Computed values

Formula, Symmetry, Functional, Volume [Å³ per atom], observed
CsBaUSe4, Cmcm, r²SCAN+rVV10, 35.4, -
LiRhS2, P-3m1, DFT-r2SCAN, 15.7, -
Ba2Al7Sn, P-4m2, DFT-r2SCAN, 24.6, -
YRh4B4, P42/nmc, DFT-r2SCAN, 11.6, volume 11.59 Å³/atom (diffraction)
La2FePdO6, C2/m, r²SCAN+U, 12.7, -
In2TaBr8, P-1, r²SCAN+rVV10, 32.4, -
Cs2IrH4F10, P21/c, DFT-r2SCAN, 15.0, -
MgPd5As, P4/mmm, DFT-r2SCAN, 15.7, -
La3Mg7Ge4, C2/m, DFT-r2SCAN, 23.3, -
Sc2Ir2GaAl3, Cm, DFT-r2SCAN, 17.1, -
Na4Sc3CrTe8, R-3m, r²SCAN+rVV10, 27.8, -
orthorhombic strontium difluoride, -, DFT-r2SCAN, 14.7, SrF2 (Fm-3m): volume 15.54 Å³/atom (diffraction)
Tl2US3, P21/m, r²SCAN+rVV10, 27.9, -
cuprosklodowskite (CuU2Si2O10(OH)2·6H2O), -, r²SCAN+U, 10.4, -
Pb9(ClO4)2F16, R-3, r²SCAN+rVV10, 16.3, "volume 16.84 Å³/atom (150 K, diffraction)"
Mg3Au3Ga8, Immm, DFT-r2SCAN, 18.0, -
Pb6MoO6(BO3)2, Cmcm, r²SCAN+rVV10, 16.1, -
BaPdPtIn5, Imm2, DFT-r2SCAN, 24.5, -
iron(II) tungstate (FeWO4), Pbcn, r²SCAN+U, 11.4, FeWO4 (P2/c): volume 11.26 Å³/atom (diffraction)
CaLaRh2, Fm-3m, DFT-r2SCAN, 21.2, -
TaV2Mn3, P4/mmm, DFT-r2SCAN, 13.9, -
BaSrGa, C2/m, DFT-r2SCAN, 40.4, -
PbAs2I8, P-1, r²SCAN+rVV10, 39.9, -
YFeSi, Pnma, DFT-r2SCAN, 18.0, -